First-principles data

Task: estimate the GGA-PBEsol result for Pb2TiSnO6 in Pmm2, #25 (-1.5% (001) biaxial strain).
Answer: longest center-to-vertex distance in the Ti coordination polyhedron 2.003 angstrom and out-of-plane strain normal to (001) 2.600 %

Q: What does GGA-PBEsol give for IrCoSi2 in P21, #4 (+1% [100] uniaxial strain)?
A: The E_strain is 0.728 meV per atom and the uniaxial stress (tension positive) is 1.968 GPa.

Q: What does MACE-MPA-0 (machine-learned potential) give for Mg8S4Se3Te in P3m1, #156?
A: The formation enthalpy is -1.3 eV atom⁻¹.

Task: estimate the r2SCAN meta-GGA result for Pd2Ni2SiGe3 in Pm, #6 (+1.5% [100] uniaxial strain).
Answer: longest center-to-vertex distance in the Si coordination polyhedron 2.731 angstrom and average transverse strain -0.504 %

Q: What does PBE+D3(BJ) give for TiMoSe4 in P-6m2, #187 ([0001] axis strained by +2%, remaining dimensions unchanged) (remark: doubtful)?
A: The DOS within ~0.2 eV of E_F is 0.216 states/eV per atom.

Task: estimate the mBJ result for Hf2ZrTiO8 in P-42m.
Answer: computed E_g^dir 4.421 eV

Q: What does WC give for cubic NbN?
A: The DOS within ~0.2 eV of E_F is 0.499 states/eV per atom.

Task: estimate the Tersoff (force field) result for Ge5Si3 in P3m1 (-1.6% uniaxial strain along [11-20]).
Answer: atomic volume 21 A^3/atom

Q: What does r²SCAN+D3(BJ) give for ordered SnS1.5Se0.5 in P3m1, #156 (-1% (0001) biaxial strain)?
A: The computed band gap is 0.8 eV.

Task: estimate the r2SCAN meta-GGA result for Co3NiSi8 in I4/mmm, #139 (-0.75% [110] uniaxial strain).
Answer: DOS within ~0.4 eV of E_F 0.257 states/eV per atom

Task: estimate the HSE06@PBE result for InP in R-3m.
Answer: computed band gap 1.1 eV
Experimentally, InP (F-43m) has a band gap of 1.29 eV (298 K).

Task: estimate the DFT-LDA result for Ge in Cmcm, #63.
Answer: computed band gap 0.2 eV

Q: What does TPSS give for a freestanding sheet of CdBr2 (keeping the HgBr2 lattice)?
A: The electron affinity χ is 4.1 eV.

Q: What does DFT-LDA give for FeBN2 in P-6m2, #187 (remark: without LO-TO splitting)?
A: The maximum zone-center phonon frequency (no LO-TO splitting) is 1194 1/cm.

Q: What does PET-OMAD-S (machine-learned potential) give for La2WS6 in R-3 (remark: without LO-TO splitting)?
A: The maximum zone-center phonon frequency (no LO-TO splitting) is 367 1/cm.

Q: What does PBE+D3(BJ) give for PtNbS2Se2 in P3m1, #156?
A: The formation enthalpy is -0.5 eV atom⁻¹.

Task: estimate the GGA-PBE result for NaBiSn2O6 in P4mm, #99 (remark: without LO-TO splitting).
Answer: maximum zone-center phonon frequency (no LO-TO splitting) 723 1/cm

Task: estimate the WC result for CrTiCN in Cm.
Answer: net magnetization 0.0 μB per atom

Task: estimate the GGA-PBE result for Ba2SrHf3O9 in P-3m1, #164.
Answer: mass per unit volume 7.892 g/cm³, mean nearest-neighbour distance 2.260 angstrom, unit cell dimension a 5.914 angstrom, cell length c 7.238 angstrom and average distance from the Hf site to its 3 nearest neighbors 2.089 angstrom

Q: What does DFT-LDA give for RbO4Cl in F-43m, #216?
A: The CBM effective mass is 0.57 m0.

Task: estimate the r2SCAN meta-GGA result for Na2HgSiO4 in C2221, #20.
Answer: computed band gap 2.0 eV

Task: estimate the LAK result for PbSiGe2 in Pmm2, #25 ([100] axis strained by +4.5%, remaining dimensions unchanged).
Answer: E_strain 16.81 meV per atom and uniaxial stress (tension positive) 4.112 GPa

Q: What does rigid-ion Morse (force field) give for ordered Mg0.5Zn0.5O in P-3m1, #164 (+1.2% [11-20] uniaxial strain) (remark: without LO-TO splitting)?
A: The maximum zone-center phonon frequency (no LO-TO splitting) is 715 1/cm.

Q: What does GGA-PBEsol give for ordered Hf0.8Zr0.2N in R-3m, #166?
A: The atomic volume is 11 A^3/atom.

Task: estimate the GGA-PBE result for PtPd5Ge2Si in Pm (+1% uniaxial strain along [100]).
Answer: unit cell dimension a 6.708 angstrom, cell length b 3.510 angstrom, cell length c 6.698 angstrom, mass per unit volume 10.90 g/cm³, mean nearest-neighbour distance 2.503 angstrom and minimum first-shell distance around Si 2.499 angstrom

Task: estimate the GGA-PBE result for ordered Mg0.25Zn0.75O in Amm2, #38 (remark: doubtful).
Answer: ε_∞ (isotropic average) 4.186 and orientationally averaged refractive index in the long-wavelength limit 2.046

Task: estimate the HSE06 hybrid DFT result for Gd2OSe2 in Pnma, #62.
Answer: highest spin magnetic moment among all atomic sites 6.859 μ_B

Task: estimate the DFT-LDA result for SnReS2Se2 in P3m1, #156 (-3% [11-20] uniaxial strain).
Answer: D(E_F) 0.479 states/eV per atom

Q: What does rSCAN give for HfNF in F-43m?
A: The computed E_g^dir is 4.689 eV.

Task: estimate the GGA-PBE result for Zn2STe in R3m.
Answer: lowest q = 0 optical phonon frequency ν_opt (minus sign if imaginary) 52.99 1/cm

Task: estimate the GGA-PBE result for ordered W0.125Mo0.875N in P2/m, #10 (+0.5% (100) biaxial strain).
Answer: atomic volume 10 A^3/atom

Task: estimate the EAM (force field) result for hcp Co in P63/mmc.
Answer: atomic volume 11 A^3/atom
Experiment gives it a volume of 11.07 Å³/atom (diffraction).